First-principles data

VASP (PBEsol) gives strained Si:Al (N_Al = 4×10¹⁴ cm⁻³, ε = +0.15%) (remark: the next with an even envelope) an energy separation to the next level of 9.54 meV. r2SCAN predicts that BaMg3PbBiF (No. 129) has a computed minimum vertical gap between the valence and conduction bands of 0.72 eV. r2SCAN predicts that K2Zr11NbTe8 (No. 51) has a formation enthalpy of -0.86 eV per atom. Experiment gives KZnF3 (Pm-3m) a volume of 13.29 Å³/atom (diffraction). r2SCAN+rVV10 gives perovskite KZnF3 (Pm-3m) an atomic volume of 13.1 Å3/atom.